DFT results

With DFT (PBEsol), we obtain for InGaAl2N4 (P-42m) a calculated band-gap energy of 1.9 eV.
Calculations on scheelite lanthanum niobate with MGGAC yield a calculated band-gap energy of 5.0 eV. In the lab, LaNbO4 (C2/c) shows an optical gap of 4.35 eV (from a fit that allows for excitons, at an unstated temperature, by diffuse reflectance, on a powder).
Calculations on CrB-type nickel monoboride (uniaxially strained by -3% along [010]) with HISS yield a calculated band-gap energy of 0.0 eV. Experiment gives unstrained NiB (Cmcm) a band gap of 0 eV (metallic, no gap).
Calculations on B4Al3Sb4As3 (R3m) with hybrid DFT (HSE06) yield a calculated band-gap energy of 0.0 eV.
Calculations on PtZnF4 (I-4) with PBEsol+SOC yield a calculated band-gap energy of 0.3 eV.
With DFT-LDA, we obtain for 3C-silicon carbide (F-43m) (+1.5% shear, axes [110] and [001]) a calculated band-gap energy of 1.2 eV. Measurements on unstrained SiC (3C, F-43m) find a band gap of 2.36 eV (approximate).
With DFT-LDA, we obtain for TaSeS (P2/m) a calculated band-gap energy of 0.0 eV. As measured, TaSeS (phase not stated) has a band gap of 0 eV (a metal, no gap).
With RS-DDH, we obtain for YScInN3 (Imm2) a calculated band-gap energy of 2.0 eV.
With PBE0-1/3, we obtain for InAl2P2Sb (Imm2) (at the lattice parameters of InAl2P2As) a calculated band-gap energy of 1.9 eV.
Calculations on Ba4MgTe5 (R-3m) with r²SCAN+D3(BJ) yield a calculated band-gap energy of 1.8 eV.
With LDA (VWN), we obtain for Co4Zn (I4/m) a calculated band-gap energy of 0.0 eV.
With WC, we obtain for La3LuO6 (P3m1) a calculated band-gap energy of 3.8 eV.
Calculations on GaB2P3 (P3m1) with HLE16 yield a calculated band-gap energy of 1.0 eV.
With hybrid DFT (HSE06), we obtain for Cu2SnSb (R3m) a calculated band-gap energy of 0.0 eV.
Calculations on SrZnGa4 (P6/mmm) with HISS yield a calculated band-gap energy of 0.0 eV.
Calculations on zinc titanium nitride (ZnTiN2) (I-42d) (+1.5% equibiaxial strain in (001)) with DFT (r2SCAN) yield a calculated band-gap energy of 2.1 eV.